[PBEsol] antifluorite Mg2Ge (Fm-3m) (remark: doubtful: the gap is so narrow that the bands may be crossed or inverted): calculated band gap = 0.1 eV; vs experiment: band gap 0.54 eV (polycrystal)
[rev-vdW-DF2] Sn2Pt2Se7S, 2D sheet: E_mix (reference: SnPtS4 and SnPtSe4 sheets of the same type) = 5.469 meV atom⁻¹
[PBEsol] monoclinic Hf4TiC2N3 (#8), neutral antisite titanium on the hafnium sublattice (site 3 of 4), relative to the pure elements, supercell of 30 atoms: E_form = 0.3 eV
[PBEsol] rock-salt YN (Fm-3m), (110) surface, 6.9 Å film: E_vac − E_CBM = 1.9 eV